Formula; Space group; Method; Result; experiment
Re3Os; P6_3/mmc; r2SCAN; mean atomic volume 14 Å3/atom; -
BaRh2Ge2; I4/mmm; PBEsol; "λ × mean-squared phonon energy 51 meV²; electron-phonon-coupling-weighted log-average phonon energy 13.1 meV"; -
LiCrS2; R3m; r2SCAN; mean atomic volume 16 Å3/atom; LiCrS2 (P-3m1): volume 15.57 Å³/atom (diffraction)
pilsenite (Bi4Te3); -; rev-vdW-DF2; mean atomic volume 35 Å3/atom; volume 34.22 Å³/atom (diffraction)